At the hybrid DFT (HSE06) level, Mg2AgInSe4 (I-42m) (+1.5% biaxial strain in the (100) plane) shows a calculated E_g^dir of 2.076 eV, an E(ε) − E(0) of 1.659 meV/atom and an average in-plane stress (tensile positive) of 0.643 GPa. At the DFT-LDA level, Zr3Mg (I4/mmm, tetragonal) (+0.75% biaxial strain parallel to (001)) shows an average Fermi velocity of 2.464 10⁵ m/s. According to r2SCAN+rVV10, MoNbSe3Te (P3m1, trigonal) has a lowest zone-centre optic mode frequency (negative when imaginary) of 22.43 cm⁻¹. At the MACE-MPA-0 (machine-learned potential) level, SnGeSi (P-3m1) shows a formation enthalpy of 0.09 eV per atom. At the HSE06+D3(BJ) level, Bi3SbS4Br4 (P1, triclinic) shows a conduction-band effective mass of 0.30 m₀. At the HSE06+D3(BJ) level, tin diselenide (P-4m2, tetragonal) shows a calculated band gap of 1.37 eV. Experiment gives SnSe2 (P-3m1) a band gap of 1.31 eV (indirect absorption edge at 5-300 K). According to DFT (PBEsol), Al3PtNb2 (Cmmm, orthorhombic) has a bulk modulus K of 168 GPa. According to r2SCAN+SOC, InIr2Ti (I4/mmm, tetragonal) has a D(E) averaged from about 0.2 eV below to about 0.2 eV above E_F of 0.283 states/eV per atom and an average Fermi velocity of 6.932 10⁵ m/s.